| Crystal | Symmetry | System | Theory | Remark | Result | expt. |
|---|---|---|---|---|---|---|
| monoclinic GaSbSe2Te | Pm | - | PBE+D3(BJ) | - | cell volume per atom 25.4 A^3/atom | - |
| tetragonal CdMg4O5 | I-4m2 | - | DFT (r2SCAN) | doubtful | harmonic mean of the directional hole effective masses 1.638 mₑ | - |
| CrSeO4 | C2/c | - | revPBE | - | cell volume per atom 16.3 A^3/atom | - |
| orthorhombic FeNiSSe | Pmm2 | biaxial ε∥ = +2%, (001) plane | rev-vdW-DF2 | - | d_max from Fe to its first coordination shell 2.655 angstrom; perpendicular strain ε⊥ along the (001) normal -1.980 % | - |
| orthorhombic O4SiTi | Cmmm | - | DFT-PBEsol | - | average electron effective mass 0.78 mₑ | - |
| monoclinic As3Li2 | C2/m | - | DFT-PBE | - | mean first-shell distance ⟨R⟩ for the As site 2.490 angstrom | - |
| Ta2CN | Imm2 | Imm2 order with 75% unlike pairs | DFT-PBEsol | - | cell volume per atom 10.9 A^3/atom | - |
| orthorhombic BGaO2S | Ima2 | - | DFT-PBEsol | - | average electron effective mass 0.36 mₑ | - |
| cubic CoHfSi | F-43m | - | DFT (r2SCAN) | - | net magnetic moment μ 0.32 μB per atom | - |
| orthorhombic BaPb2Sb2 | Cmc21 | - | PET-OMat-S (machine-learned potential) | - | GH 7.68 GPa; polycrystalline Young's modulus (Hill) 21.07 GPa | - |
| 4H-Ag | P63/mmc | +6.75% shear strain between [1-100] and [0001] | LAK | - | DOS within ~0.2 eV of EF 0.261 states/eV per atom | - |
| hexagonal AsBrW | P-6m2 | - | rev-vdW-DF2 | - | DOS within ~0.2 eV of EF 0.762 states/eV per atom | - |
| VO2 | Pnma | - | DFT-PBEsol | - | ρ 2.946 g/cm3; mean nearest-neighbour distance 1.791 angstrom; cell parameter a 5.873 angstrom; b 3.797 angstrom; c-axis lattice parameter 8.386 angstrom; minimum distance from V to any other atom 1.755 angstrom | VO2 (P21/c): density 4.65 g/cm³ |
| zinc-blende GeSi | - | - | GFN1-xTB (tight binding) | - | cell volume per atom 23.1 A^3/atom | - |
| ilmenite BiNaO3 | - | under an applied pressure of 3 GPa | DFT-PBE | - | cell volume per atom 14.4 A^3/atom | BiNaO3 (R-3) at ambient pressure: volume 14.30 Å³/atom (diffraction) |
| orthorhombic Au3InS2 | Pmma | - | HSE06+D3(BJ) | - | computed band gap 0.00 eV | - |
| MnZnC2O6 | R-3 | - | DFT-PBE | - | largest atomic spin magnetic moment 4.405 μ_B | - |
| Hg2SeTe | P-4m2 | - | Stillinger-Weber (force field) | - | cell volume per atom 30.8 A^3/atom | - |
| tetragonal Hf2KLaSe6 | P4/mmm | - | DFT-PBE | doubtful: it includes the strain energy of another functional's geometry | formation energy per atom -1.33 eV per atom | - |
| monoclinic C5NbSi5Sn | Pm | - | DFT-PBEsol | - | DOS within ~0.4 eV of EF 0.191 states/eV per atom | - |
| monoclinic Li5P3Ti | C2/c | - | DFT (LDA) | - | harmonic mean of the directional hole effective masses 0.949 mₑ | - |
| orthorhombic GeSiTi2 | Pmmm | biaxial ε∥ = +3%, (001) plane | DFT-PBE | - | d_max from Ti to its first coordination shell 2.883 angstrom; perpendicular strain ε⊥ along the (001) normal -4.515 % | - |
| monoclinic CrNb2Se4 | C2/m | [100] axis strained uniaxially by -1% | DFT-PBEsol | doubtful | cell parameter a 13.19 angstrom; b 3.349 angstrom; c-axis lattice parameter 6.256 angstrom; ρ 7.362 g/cm3; mean nearest-neighbour distance 2.474 angstrom; shortest Nb nearest-neighbour distance 2.550 angstrom | CrNb2Se4 (C2/m): a = 14.03, b = 3.481, c = 6.28 Å (diffraction, on the paper's own axes) |
| monoclinic Ag3P7Sn | P21/m | biaxial ε∥ = +2%, (001) plane | DFT-PBEsol | - | harmonic mean of the directional hole effective masses 0.590 mₑ; strain energy per atom 7.576 meV per atom; average in-plane stress (σxx + σyy)/2 (tensile > 0) 3.048 GPa | - |
| monoclinic GdMoO6Sr2 | P21/c | - | PBE+U | - | formation energy per atom -3.07 eV per atom | - |
| B2NP | Cmm2 | - | optB88-vdW | without LO-TO splitting | top zone-centre optical mode 1219 1/cm | - |
| Ge2SiN4 | I-42d | -0.75% biaxial strain in the (100) plane | HSE06@PBE | - | computed Eg^dir 4.274 eV | - |
| hexagonal MoTe4Ti | P-6m2 | cell parameters taken from WMoTe4 | rev-vdW-DF2 | - | mean nearest-neighbour distance 2.744 angstrom; average distance from the Ti site to its 6 nearest neighbors 2.757 angstrom | - |
| orthorhombic AuGa2Pb2 | Aea2 | - | SevenNet-0 (machine-learned potential) | - | GH 5.25 GPa; polycrystalline Young's modulus (Hill) 15.10 GPa | - |
| Fe9Cu3C5 | P-62m | - | DFT-PBE | - | cell parameter a 8.358 angstrom; c-axis lattice parameter 2.606 angstrom | - |
| monoclinic AlB2GaN4 | Cm | [001] axis strained uniaxially by -1.5% | DFT-PBEsol | - | computed Eg^dir 3.964 eV | - |
| tetragonal O6RuSr2Ta | P4/mmm | - | DFT-PBE | - | formation energy per atom -2.46 eV per atom | - |